{"formula": "trigonal Mn₂SrSb₂", "sg": "P3̄m1", "case": "(0001) plane strained biaxially by +1%", "lab value": "unstrained Mn2SrSb2 (trigonal CaAl2Si2-type, P-3m1): a = 4.589, c = 7.753 Å (300 K, hexagonal setting, powder XRD)", "xc": "DFT (PBEsol)", "remark": "not the ground state", "a [Å]": 4.302, "c [Å]": 7.842, "density [g cm⁻³]": 5.827, "average nearest-neighbor distance ⟨dNN⟩ [Å]": 2.740, "minimum first-shell coordination distance d_min of Sr [Å]": 3.284, "maximum first-shell bond length around strontium [Å]": 3.284}
{"formula": "YIn3", "sg": "I4/mmm", "xc": "DFT (r2SCAN)", "a [Å]": 4.461, "c [Å]": 10.07, "density [g cm⁻³]": 7.183, "average nearest-neighbor distance ⟨dNN⟩ [Å]": 3.155}